First-principles data

At the GGA-PBEsol level, LiGeNO (Pmmn, #59) shows a volume of 8.7 Å³/atom. At the GGA-PBEsol level, TlRbSe (R3m, #160) (remark: without LO-TO splitting) shows a highest zone-center phonon of 130 cm-1. According to r²SCAN, Cu2Pt2AsPS4 (Cm, #8) (pressurized to 4 GPa) (remark: without LO-TO splitting) has a highest zone-center phonon of 457 cm-1. According to r²SCAN+SOC, WTa3 (Pm-3n, #223) has a density of states within about 0.2 eV of the Fermi level of 1.103 states/eV per atom. According to r²SCAN, chalcopyrite zinc silicon phosphide (under uniaxial strain of -0.8% in the [100] direction) has a volume of 18.8 Å³/atom. At the r²SCAN+rVV10 level, NiO2F2 (P-1) shows a density of 3.972 g/cm³, a mean distance to the nearest neighbour of 1.602 Å, a lattice constant a of 4.713 Å, a lattice constant b of 4.884 Å, a lattice constant c of 5.289 Å and a mean distance from the Ni site to its 6 nearest neighbours of 1.871 Å. According to r²SCAN, L12 Pt3Fe (ε_biax = +1.6% in the (001) plane) (remark: not the ground state) has a lowest optical phonon at the zone centre (negative if imaginary) of 94.82 cm⁻¹. At the revPBE0 level, beta-HgS (F-43m) (+1.2% shear strain between [110] and [001]) shows a calculated smallest direct gap of 1.129 eV. When HgS (F-43m) is measured, the optical gap is 0.54 eV (film, absorption edge from transmission and reflection).